DFT results

| Compound | Symmetry | System | Functional | Remark | Volume per atom [Å³/atom] | measured |
|---|---|---|---|---|---|---|
| mercury telluride (HgTe) | F-43m | - | r²SCAN | - | 35.6 | volume 33.50 Å³/atom (diffraction) |
| indium phosphide (InP) | - | under uniaxial strain of +3% in the [001] direction | GFN1-xTB (tight binding) | - | 26.8 | unstrained InP (F-43m): volume 25.41 Å³/atom (diffraction) |
| InAlP2 | P-4m2 | - | PET-MAD-S 1.6 (machine-learned potential) | - | 23.0 | - |
| silver (Ag) | - | +1.5% isotropic strain within the (001) plane | r²SCAN | doubtful: the k-mesh, or the interpolation on it, may be too coarse | 17.4 | unstrained Ag (Fm-3m): volume 16.87 Å³/atom (diffraction) |